First-principles data

* A15 Nb₃Ge (space group Pm-3n), Ta at the Nb position, 1 in 24: DFT (r2SCAN) (remark: doubtful: the cells may differ in a second way, such as a distortion that only some of them made, so their differences needn't come from the stated change) mean distance between the dopant and its 14 nearest neighbours 2.983 Å
* monoclinic Nb₁₁Mo (space group C2/m): DFT (r2SCAN) near-Fermi-level density of states (DOS, window half-width ≈ 0.4 eV) 1.295 states/eV per atom
* rhombohedral V₃Mo₂ (space group R-3m): MGGAC near-Fermi-level density of states (DOS, window half-width ≈ 0.4 eV) 0.910 states/eV per atom
* hexagonal Mg₁₄NiSn (space group P-6m2), neutral interstitial B atom, 32-atom cell, from the pure elements: DFT (PBEsol) ΔEf 0.88 eV
* orthorhombic SrV₃O₇ (space group Pmmn), P at the O position (2-fold site), 1 in 28: hybrid DFT (HSE06) calculated max. energy gap near EF 2.822 eV, calculated E_gap (HOMO-LUMO) 2.822 eV, total magnetic moment per cell 11 μ_B, max. atomic spin moment ms 0.775 μ_B
* orthorhombic ZrPtGe (space group Pnma), (001) face, 11.5 Å film: DFT (r2SCAN) E_surf 2.20 J/m^2
* tetragonal Mn₃Au₄ (space group I4/mmm), (110) face, 11.7 Å film: AM05 (remark: not the ground state) magnetic moment per atom 1.68 μB/atom
* enargite-type Cu₃PSe₄: WC (remark: doubtful) calculated max. energy gap near EF 0.275 eV; vs measured: band gap 1.35 eV (optical band gap)